DFT results

Crystal, Symmetry, System, Method, Remark, Result, observed
Ru3PtPdNi, "Pmm2, orthorhombic", (001) plane strained biaxially by +1%, GGA-PBE, -, volume per atom 14 A^3/atom, -
MgSiN2, "P3m1, trigonal", (0001) plane strained biaxially by +1.5%, GGA-PBE, -, softest optical mode frequency at q = 0 (negative if unstable) 213.3 cm⁻¹; direction-averaged optical dielectric constant 4.850; isotropically averaged refractive index n(λ → ∞) 2.202, -
PbZn4Se5, I4/mmm, at 4.5 GPa, GGA-PBE, -, relative volume change -6.467 %, -
InAlSb2, P-4m2, +1.5% shear strain between [001] and [110], PET-MAD-S 1.6 (machine-learned potential), without LO-TO splitting, highest Γ-point phonon frequency 308 cm⁻¹, -
CrSBr, Pmmn, -, rSCAN, -, largest local magnetic moment (spin contribution) 2.876 μB, "ordered moment 3.09 μB (orthorhombic FeOCl-type, for Cr, 1.8 K, neutron powder diffraction)"
ZrPtS2Se2, -, "atomically thin sheet, ε = +4.5% along the shortest lattice translation, zero transverse strain", PET-OMAD-S (machine-learned potential), -, E(ε) − E(0) 16.05 meV atom⁻¹; 2D uniaxial stress σ (positive in tension) 3.169 N/m, -
tetragonal perovskite SrRuO3, "I4/mcm, tetragonal", uniaxially strained by +3% along [110], PET-OMat-S (machine-learned potential), -, E(ε) − E(0) 6.584 meV atom⁻¹; applied uniaxial stress (σ > 0 for tension) 5.330 GPa, -
CeAuSn, "P63mc, hexagonal", -, r²SCAN, doubtful: it includes the strain energy of another functional's geometry, ΔH_f -0.8 eV per atom, -
LiBSiO4, I-4, -, GGA-PBE, -, electron effective mass 0.57 mₑ, -
Zr3CN, "R-3, rhombohedral", (0001) plane strained biaxially by -1%, LDA, -, theoretical E_gap 0.0 eV, -
SnGeSTe, R3m, -, LDA+SOC, doubtful: the gap is so narrow that the bands may be crossed or inverted, theoretical E_gap 0.1 eV, -
HfTaSiGe, "Pmm2, orthorhombic", under 16 GPa pressure, r²SCAN, -, N(E) within ~0.2 eV of E_F 0.396 states/eV per atom, -
α-TiNBr, -, (001) plane strained biaxially by -1.5%, PBE+D3(BJ), doubtful, direction-averaged hole mass m_h (harmonic mean) 0.346 mₑ, -
Li2Co3TaO8, "R-3m, rhombohedral", uniaxially strained by +1% along [0001], GGA-PBEsol, doubtful, theoretical E_gap 0.8 eV, -
PbHg4S5, Imm2, -1% biaxial strain in the (100) plane, PBE+D3, -, electron effective mass 0.53 mₑ, -
Pb2HfTiO6, P4/mmm, -, GGA-PBEsol, -, volume per atom 13 A^3/atom, -
GeBi2Te4, "R-3m, rhombohedral", (0001) plane strained biaxially by +2%, LDA, -, direction-averaged hole mass m_h (harmonic mean) 0.048 mₑ; E(ε) − E(0) 5.871 meV atom⁻¹; average in-plane stress (σ_xx + σ_yy)/2 (tensile > 0) 1.471 GPa, -
ordered Ba0.5Sr0.5HfO3, "P4/mmm, tetragonal", (110) plane strained biaxially by -1.5%, GGA-PBEsol, -, electron effective mass 0.45 mₑ, -
Zr4CoCu, I422, -, MACE-MPA-0 (machine-learned potential), -, G_H 22.30 GPa; E_Hill 62.75 GPa; C11 142.5 GPa; C12 116.7 GPa; C13 86.03 GPa; C33 151.8 GPa, -
CoNi3Si8, "Pm-3m, cubic", -, r²SCAN, doubtful: it includes the strain energy of another functional's geometry, ΔH_f -0.4 eV per atom, -
Mg3Zn5Te8, Pmm2, Pmm2 order with 25% unlike pairs, PET-MAD-S 1.6 (machine-learned potential), -, volume per atom 30 A^3/atom, -
GdNi4Si2, P42/mnm, -, PBE+U, -, "theoretical k-mesh bandgap (can be wider than the actual bandgap, values under 0.1 eV given as 0) 0.00 eV", -
Li2TaPO6, R-3, -, r²SCAN, -, electron effective mass 1.31 mₑ, -
Ba3SiSe, P3m1, on the lattice of Sr3SiSe, HSEsol, -, theoretical minimum direct energy gap 0.796 eV, -